crystal, symmetry, system, theory, remark, result, experimental value
trigonal ScHfTaO6, P-31c, -, r²SCAN, -, B_0 183 GPa, -
tetragonal HfIr5Al4, P4/mmm, uniaxially strained by +1.5% along [001], r²SCAN, -, mean transverse normal strain -0.446 %, -
cubic KCaTa2O6, Fm-3m, -, MS2, -, DOS near E_F (about ±0.2 eV) 0.161 states/eV per atom, -
SrSn3Ti4O12, Amm2, -0.5% uniaxial strain along [010], M06-SX, -, "calculated direct gap E_g,dir 2.826 eV", -
cubic La6GdSe8, Fm-3m, ε_biax = -3.6% in the (001) plane, r²SCAN, -, DOS near E_F (about ±0.4 eV) 0.503 states/eV per atom; spin polarization near E_F -1.35 %; largest on-site spin moment 7.106 Bohr magnetons; E_strain 44.14 meV/atom; mean in-plane stress σ_∥ (positive = tensile) -7.296 GPa, -
cubic CdSc2O4, Fd-3m, P = 4 GPa, GLLB-SC, -, CBM effective mass 0.44 mₑ, -
monoclinic Fe2CoMn3, P2/m, ε_biax = -1% in the (010) plane, optB86b-vdW, -, total magnetic moment per atom 0.0 μ_B/atom, -
cubic La3Ag3Bi4, I-43d, -, MACE-MPA-0 (machine-learned potential), -, lowest Γ-point phonon frequency excluding acoustic modes (imaginary reported as negative) 43.33 1/cm, -
Pu2SOF2, P-4m2, P-4m2 order with 67% unlike pairs, HSE12, -, largest on-site spin moment 4.530 Bohr magnetons, -
Ir4Ni, C2/m, at 8 GPa, CHGNet 0.3.0 (machine-learned potential), -, atomic volume 14 Å³ per atom, -
orthorhombic BaEuAg2Cu2Ge4, C222, uniaxially strained by +2% along [001], r²SCAN, -, spin polarization near E_F 36.63 %; largest on-site spin moment 6.831 Bohr magnetons; E_strain 1.877 meV/atom; uniaxial tensile stress (negative in compression) 1.454 GPa, -
monoclinic NiTa2Ge2, C2/m, -, r²SCAN, -, atomic volume 15 Å³ per atom, -
monoclinic Sc2AlNbO7, C2/m, "C2/m ordered phase, 0% dissimilar pairs", HSE, -, photon energy at which the absorption coefficient reaches 10 μm⁻¹ 5.652 eV; R at 589 nm 10.14 %; index of refraction n for 589 nm light 1.935; optical constant k at λ = 589 nm 0.000; index of refraction n for 193 nm light 2.545; optical constant k at λ = 193 nm 0.550, -
Ti6Ge2Pt, P-62m, -, GGA-PBEsol, -, atomic volume 16 Å³ per atom, -
VPd3, Pm-3m, spins parallel, r²SCAN, -, atomic volume 15 Å³ per atom, VPd3 (I4/mmm): volume = 14.34 Å³/atom (diffraction)
Ag2HfSO6, Fm-3m, -, r2SCANh, -, "calculated direct gap E_g,dir 3.950 eV", -
TiNbN2, P4/mmm, -1.6% biaxial strain in the (001) plane, GGA-PBEsol, doubtful, E_strain 12.27 meV/atom, -
orthorhombic Sc3RhCu2Ge3, Amm2, -, r²SCAN, -, heat of formation -0.8 eV atom⁻¹, -
tetragonal YRh2P2, P4/nmm, uniaxially strained by +1% along [001], GGA-PBEsol, -, atomic volume 16 Å³ per atom, -
rhombohedral Ge3Sc2Se3Te3, R3m, ε_biax = +2.4% in the (0001) plane, r2SCAN+rVV10, -, cell parameter a 4.029 Å; unit-cell parameter c 64.02 Å; D_calc 5.133 g/cm3; average nearest-neighbor distance ⟨d_NN⟩ 2.738 Å; minimum first-shell coordination distance d_min of Te 2.749 Å; longest Te–neighbour distance in the first coordination sphere 2.771 Å, -
tetragonal CuInSn, P4mm, -, PET-OMAD-S (machine-learned potential), -, heat of formation 0.1 eV atom⁻¹, -
FePt2Ni8, C2/m, -, GGA-PBEsol, -, total magnetic moment per atom 0.8 μ_B/atom, -
tetragonal Mn5In2Al, I4/mmm, -, r²SCAN, doubtful: it relaxed to a cell whose proportions differ from the given one's by over 8%, heat of formation 0.0 eV atom⁻¹, -
MgSiO3 post-perovskite, Cmcm, uniaxially strained by -1.2% along [100], rigid-ion Morse (force field), -, atomic volume 9 Å³ per atom, unstrained MgSiO3 (Pbca): volume = 10.41 Å³/atom (diffraction)
antiperovskite Sc3InN, Pm-3m, +2.4% biaxial strain in the (111) plane, r²SCAN, -, atomic volume 18 Å³ per atom, unstrained Sc3InN (Pm-3m): volume = 17.60 Å³/atom (diffraction)
triclinic V8O15, P-1, uniaxially strained by +1.5% along [010], r²SCAN, -, atomic volume 10 Å³ per atom, unstrained V8O15 (P-1): volume = 9.90 Å³/atom (diffraction)
monoclinic Ag2In5, C2/m, -, SevenNet-0 (machine-learned potential), doubtful: it relaxed to a cell whose proportions differ from the given one's by over 8%, atomic volume 24 Å³ per atom, -
rhombohedral AuAg6, R-3m, P = 10 GPa, GGA-PBEsol, -, calculated electronic band gap 0.0 eV, -
tetragonal AgPd2Zn, P4/mmm, relaxed from P4/mmm, DFT-LDA, -, B_0 179 GPa, -
CH8N4O4Te, P-1, -, rVV10, -, lowest Γ-point phonon frequency excluding acoustic modes (imaginary reported as negative) 41.70 1/cm, -
WPd3Rh5, Imm2, -, HSE, -, DOS near E_F (about ±0.2 eV) 0.646 states/eV per atom, -
tetragonal LiCd3Ta2Pd18, I4mm, -, PET-OMAD-S (machine-learned potential), -, lowest Γ-point phonon frequency excluding acoustic modes (imaginary reported as negative) 62.34 1/cm, -